C3H6N8 (P-1): calculated and measured properties

Volume. Calculations give 8.4 Å³/atom with r2SCAN+D3(BJ)-ATM, 8.209 Å³/atom with PET-OMAD-S+D3(BJ) (machine-learned potential), 8.73 Å³/atom with PET-OMat-S+D3(BJ) (machine-learned potential), 8.583 Å³/atom with HSE06+D3(BJ), 9.479 Å³/atom with BEEF-vdW, 8.458 Å³/atom with rVV10, 8.363 Å³/atom with r2SCAN+D4, 8.328 Å³/atom with r2SCAN+D3(BJ) and 8.22 Å³/atom with r2SCAN+rVV10. Measurements give 8.57 Å³/atom (150 K, diffraction).